Calculated properties

monoclinic CdCaSrTeO6 (Cm) | GGA-PBEsol (remark: without LO-TO splitting) | highest-frequency Γ mode without LO–TO splitting 694 cm-1
orthorhombic Cu2GeS3 (Imm2), -0.75% strain applied along the [010] axis | MACE-MPA-0 (machine-learned potential) | lowest q = 0 optical phonon frequency ν_opt (minus sign if imaginary) 71.02 cm-1
tetragonal AgCsTe (P4/nmm) | r²SCAN (remark: without LO-TO splitting) | highest-frequency Γ mode without LO–TO splitting 103 cm-1
CuGa2AsS2 (I-4m2) | GGA-PBEsol | lowest q = 0 optical phonon frequency ν_opt (minus sign if imaginary) 68.90 cm-1
Zn2GeO4 (Imma) | r2SCAN+D3(BJ) | E_form -1.73 eV/atom
tetragonal In2La4CaSrN2 (I4/mmm), +2.4% strain applied along the [110] axis | CHGNet 0.3.0 (machine-learned potential) (remark: without LO-TO splitting) | highest-frequency Γ mode without LO–TO splitting 299 cm-1
tetragonal AlGa2InSb4 (P-42m), -1% equibiaxial strain in (001) | GGA-PBEsol | ΔE vs. the undeformed cell 1.460 meV per atom | avg. in-plane stress (+ = tension) -0.786 GPa
orthorhombic PtLa2Si2Ge (Pmm2) | r2SCAN+SOC | mean density of states in a window of roughly ±0.4 eV centred on EF 0.463 states/eV per atom | alloy formation enthalpy from the Pmm2 parent compounds La2PtGe3 and La2PtSi3 -12.09 meV per atom
cubic MgS (F-43m) | LDA | cell volume per atom 22.4 Å³ per atom; vs expt.: MgS (Fm-3m): volume = 17.61 Å³/atom (diffraction)
Ba3CaFe2Se9 (P3m1) | HSE (remark: not the ground state) | cell volume per atom 28.4 Å³ per atom
tetragonal Pd4Ru2Sc3Zr3 (I4/mmm), -1.6% equibiaxial strain in (110) | r²SCAN | lowest q = 0 optical phonon frequency ν_opt (minus sign if imaginary) 66.23 cm-1
tetragonal NiPtMo2 (P4/mmm) | RPA@r2SCAN | E_form -0.12 eV/atom
hexagonal RbH (P6_3/mmc) | GGA-PBEsol (remark: without LO-TO splitting) | highest-frequency Γ mode without LO–TO splitting 761 cm-1
hexagonal Ni3W4 (P6/mmm) | PET-OMat-S (machine-learned potential) | cell volume per atom 13.7 Å³ per atom
trigonal Cu2YP2 (P-3m1) | HSE03 | calculated bandgap energy 0.00 eV
monoclinic SnIn2Al2O8 (C2/m) | SevenNet-l3i5 (machine-learned potential) | GH 57.12 GPa | isotropic Young's modulus in the Voigt–Reuss–Hill (VRH) scheme 149.1 GPa | frequency of the highest optical mode at Γ in the computed cell 800.1 cm-1 | alloy formation enthalpy from the C2/m parent compounds In4SnO8 and Al4SnO8 -22.45 meV per atom | Poisson's ratio (Voigt–Reuss–Hill average) 0.305 | polycrystalline P-wave velocity 6.289 km/s
tetragonal Rh4SrP3 (P4/mmm) | SOGGA | cell volume per atom 16.0 Å³ per atom
Cu4SnTe4 (I-42m) | PET-OMAD-S (machine-learned potential) | lowest q = 0 optical phonon frequency ν_opt (minus sign if imaginary) 39.93 cm-1
InGa3P2Sb2 (P-4m2), -3% biaxial strain in the (001) plane, other dimensions held | r2SCAN+D3(BJ) | calculated direct band gap 0.611 eV
triclinic TaCsOBrCl3 (P1) | TPSS (remark: doubtful) | CBM effective mass 2.59 m₀
rhombohedral CaB2SiO6 (R-3), biaxially strained by +2% in the (11-20) plane, cell otherwise fixed | r²SCAN | ΔE vs. the undeformed cell 8.154 meV per atom | avg. in-plane stress (+ = tension) 6.590 GPa
tetragonal GaInS2 (I4/mcm) | GGA-PBEsol | cell volume per atom 22.2 Å³ per atom
ScAgTe2 (R3m) | r²SCAN | calculated direct band gap 1.243 eV
triclinic GePb2Si2C4Sn (P1), -0.5% strain applied along the [001] axis | r²SCAN | lowest q = 0 optical phonon frequency ν_opt (minus sign if imaginary) 89.08 cm-1